Simulation summary

wurtzite GaN was studied in LDA (VWN), where its calculated minimum vertical band gap equals 1.945 eV. Experimentally, it has a band gap of 3.4 eV (wurtzite, optical).